formula & symmetry & case & theory & remark & result & experiment \\
\hline
AlMo$_3$ & No. 71 & [010], [001] shear strain component = +3% & rSCAN & - & density of states within about 0.2 eV of the Fermi level 0.721 states/eV per atom; mean Fermi velocity 3.917 10⁵ m/s & - \\
RuBiO$_3$ & No. 161 & - & GGA-PBEsol & without LO-TO splitting & highest zone-center phonon frequency 565 cm⁻¹ & - \\
MoSi2-type AlAu2 & I4/mmm & - & GGA-PBEsol & - & lowest optical phonon at the zone centre (negative if imaginary) 91.55 cm⁻¹ & - \\
ZrTiSi4 & Amm2 & +2% biaxial strain in the (001) plane & GGA-PBEsol & - & longest distance from Si to its first shell of neighbours 3.070 Å; strain normal to the (001) plane -1.455 % & - \\
HfSi5N8 & Pm & on the lattice of GeSi5N8 & GLLB-SC & - & calculated band gap 5.3 eV & - \\
hexagonal WO3 & P6/mmm & - & GGA-PBE & - & calculated band gap 0.6 eV & WO3 (hexagonal, P6/mmm): band gap 2.74 eV (nanostructure, UV-vis diffuse reflectance) \\
ReZrS$_3$Te & No. 156 & - & optB88-vdW & - & density of states within about 0.2 eV of the Fermi level 0.893 states/eV per atom & - \\
Ti2SeS & Imm2 & +1.5% biaxial strain in the (100) plane, other dimensions held & LDA & - & mean Fermi velocity 2.307 10⁵ m/s; energy relative to the unstrained cell 7.569 meV/atom; mean in-plane stress, positive in tension 5.299 GPa & - \\